Computed values

PBEsol predicts that cubic Mg$_2$LaNbO$_6$ in Fm-3m has an average volume per atom of 15.2 Å³ per atom.
PET-MAD-S 1.6 (machine-learned potential) gives orthorhombic MoW$_2$S$_9$ in Cmmm an average volume per atom of 27.3 Å³ per atom.
PBE+U predicts that hexagonal EuPt$_4$Sn$_4$ in P6$_3$/mmc has an average volume per atom of 22.6 Å³ per atom.
GFN1-xTB (tight binding) predicts that Nb (niobium) (pressurized to 15 GPa) has an average volume per atom of 17.2 Å³ per atom. In the lab, Nb (Im-3m) at ambient pressure shows a volume of 18.56 Å³/atom (diffraction).